DFT results

Formula; Space group; System; Theory; Remark; Result; measured
Ir2CoNi; I-4m2; -; MACE-MPA-0 (machine-learned potential); -; "shear modulus (VRH average) 141.2 GPa; polycrystalline Young's modulus (Hill) 364.0 GPa; elastic modulus C11 409.6 GPa; elastic modulus C12 223.0 GPa; elastic modulus C13 213.9 GPa; elastic modulus C33 472.1 GPa"; -
KAgCO3; Ibca; Si_C, substitution level 1/4; DD-RSH-CAM; -; "calculated widest band gap in the vicinity of the Fermi level 5.421 eV; calculated ε(lowest unoccupied) − ε(highest occupied) 5.421 eV"; -
MgAu6Ag; P-6m2; neutral V_Au (site 1 of 2), 24 atoms/cell; r2SCAN+SOC; -; average DOS within approximately ±0.4 eV of the Fermi level 0.269 states/eV per atom; -
CuPS; Pnma; Se_P, substitution level 1/8; r²SCAN; -; substitution energy 1.2 eV; -
In3GaN2As2; Amm2; neutral V_As, 32 atoms per supercell, pure elements as reference; PET-OMat-S (machine-learned potential); -; defect formation enthalpy ΔH_f 0.4 eV; -
Nb8C3N5; Amm2; B substituting for C (site 2 of 3), 1 in 6; GGA-PBEsol; -; average DOS within approximately ±0.4 eV of the Fermi level 0.477 states/eV per atom; -
Hf3RhPd2Al3; P-62m; -; HSE; -; calculated bandgap 0.0 eV; -
TiHf5NbC7; Cm; neutral V_C (site 5 of 7), 42 atoms/cell; GGA-PBEsol; -; average DOS within approximately ±0.4 eV of the Fermi level 0.214 states/eV per atom; -
Cu2HfSe3; P21/m; -; MACE-MPA-0+D3(BJ) (machine-learned potential); -; minimum optical phonon frequency ω_min at the Γ point (imaginary modes negative) 42.57 cm-1; -
BaH4O3; Pmc21; neutral V_O (4-fold site), 32 atoms per supercell, pure elements as reference; DFT-LDA; doubtful: it includes the strain energy of another functional's geometry; defect formation enthalpy ΔH_f 4.5 eV; -
Al3GaS4I4; Cm; -; DFT-LDA; doubtful: it includes the strain energy of another functional's geometry; alloy formation enthalpy from the Pmn21 parent compounds GaSI and AlSI 1.054 meV per atom; -
(100) YNbSn surface; P4/nmm; 8.3 Å thick; r²SCAN; -; "avg. NN distance r_NN 2.930 Å; slab thickness d between the centres of the outermost atoms 6.702 Å; shortest interatomic distance 2.806 Å"; -
Al6N4PSb; Cm; neutral V_Al (site 1 of 6), 24 atoms per supercell, pure elements as reference; SevenNet-0 (machine-learned potential); -; defect formation enthalpy ΔH_f 2.1 eV; -
MgHfPtPd; F-43m; neutral Pt_Hf, 32 atoms/cell; DFT-LDA; -; average DOS within approximately ±0.4 eV of the Fermi level 0.525 states/eV per atom; -
Zn2PCl; I-42d; -; HSE; -; volume per atom 23 Å3/atom; -
(110) Hf2RuZn surface; P4/mmm; 13.6 Å thick; GGA-PBEsol; -; surface energy σ 2.0 J/m^2; -
Sc2FeRh5B2; P4/mbm; Zr_Sc, substitution level 1/8; GGA-PBEsol; -; "average DOS within approximately ±0.4 eV of the Fermi level 0.486 states/eV per atom; spin polarization near the Fermi level -21.67 %; total magnetic moment per cell 16.6 μ_B; maximum local spin moment 3.190 μ_B"; -
Zn4TeSe3; R-3m; -; r2SCAN+D3(BJ); -; electron band mass 0.22 m0; -
MgCd3SeTe3; Pmm2; -; HSE; -; "calculated widest band gap in the vicinity of the Fermi level 1.712 eV; calculated ε(lowest unoccupied) − ε(highest occupied) 1.712 eV"; -
W3MoS8; Pm; -; HSE06+D3(BJ); -; calculated min. direct gap 1.972 eV; Mo0.25W0.75S2 (alloy, P63/mmc): band gap 2.27 eV (1 layer, 300 K, scanning tunnelling spectroscopy)
ilmenite-type ZnSnO3; -; -; HSE; -; "calculated widest band gap in the vicinity of the Fermi level 3.424 eV; calculated ε(lowest unoccupied) − ε(highest occupied) 3.424 eV"; optical gap 3.7 eV (at an unstated temperature, by optical absorption)
Sr3Ca2Al5Sn; P-6m2; neutral V_Sr (5-fold site), 33 atoms per supercell, pure elements as reference; r²SCAN; -; defect formation enthalpy ΔH_f 2.4 eV; -
Cu2CrSe4; P-42m; free-standing 2D crystal, 1 ML; r2SCAN+rVV10; -; "avg. NN distance r_NN 2.290 Å; vertical height h between the lowest and highest atoms 2.782 Å; a-axis lattice constant 5.383 Å"; -
(101) Ru2Co2CuAl5 surface; P4/mmm; 11.6 Å thick; HISS; -; electron work function 3.9 eV; -